Simulation summary

double perovskite Ba2FeMoO6 in Fm-3m
functional: MACE-MPA-0 (machine-learned potential)
mean atomic volume: 13.8 Å^3/atom
lab value: volume 13.13 Å³/atom (diffraction)

YNi4B in P6/mmm, (0001)-plane biaxial strain: +0.5%
functional: DFT (PBEsol)
mean atomic volume: 12.1 Å^3/atom

ordered YTa0.5Nb0.5Pb in P-4m2
functional: DFT (PBEsol)
mean atomic volume: 23.7 Å^3/atom

ScInTe2 in P-3m1
functional: WC
mean atomic volume: 30.2 Å^3/atom

Ba2CuInO3S in P4/nmm
functional: optB88-vdW
mean atomic volume: 18.0 Å^3/atom

Al3B2Sb5 in I-4m2
functional: r2SCAN meta-GGA
mean atomic volume: 24.7 Å^3/atom

high-temperature cubic Ni3Sn
functional: optB88-vdW
mean atomic volume: 13.0 Å^3/atom
lab value: volume 13.37 Å³/atom (diffraction)

MoRh3Al2 in P4/mmm, +0.75% [001] uniaxial strain
functional: DFT (PBEsol)
mean atomic volume: 13.5 Å^3/atom